DFT results

Compound & Space group & Case & Functional & Remark & Result & experimental value \\
\hline
Pb$_2$Cd$_2$S$_3$Te & Pm & neutral missing Cd atom (next to 3 S and 1 Te), 32-atom cell & vdW-DF2 & - & calculated largest energy gap near the Fermi level 1.139 eV; calculated HOMO-LUMO gap 0.000 eV & - \\
Ga$_3$AlSe$_4$ & P6$_3$mc & - & HISS & - & calculated largest energy gap near the Fermi level 2.083 eV; calculated HOMO-LUMO gap 2.083 eV & - \\
Cd$_2$HgS$_2$Se & Imm2 & P incorporated on the Se sublattice, 1 in 5 & HSE06 hybrid DFT & - & calculated largest energy gap near the Fermi level 0.721 eV; calculated HOMO-LUMO gap 0.285 eV; total magnetization of the cell 0.999 μB; largest atomic spin magnetic moment 0.187 μB & - \\
K2SO3 & P-3m1 & Cl substituting for O, 1 in 18 & DFT-LDA & - & calculated largest energy gap near the Fermi level 2.352 eV; calculated HOMO-LUMO gap 0.778 eV & - \\
rock-salt NaCl & Fm-3m & neutral Cl vacancy, 32-atom cell & r2SCAN meta-GGA & - & calculated largest energy gap near the Fermi level 4.336 eV; calculated HOMO-LUMO gap 0.726 eV & undoped NaCl (Fm-3m): band gap = 8.75 eV (at an uncertain temperature) \\
Ba2MgSeO6 & Fm-3m & neutral Mg vacancy, 40-atom cell & r2SCAN meta-GGA & doubtful: the moment doesn't fit the electron count, so bands are partly filled on this k-mesh & calculated largest energy gap near the Fermi level 2.126 eV; calculated HOMO-LUMO gap 0.000 eV & - \\
Ga$_4$Se$_3$Te$_3$ & Cm & neutral missing Se atom (site 2 of 3), 30-atom cell & r2SCAN0 & - & calculated largest energy gap near the Fermi level 2.441 eV; calculated HOMO-LUMO gap 2.441 eV & - \\
magnesium aluminate spinel & - & S incorporated on the O sublattice, 1 in 32 & DD-RSH-CAM & - & calculated largest energy gap near the Fermi level 7.810 eV; calculated HOMO-LUMO gap 7.810 eV & - \\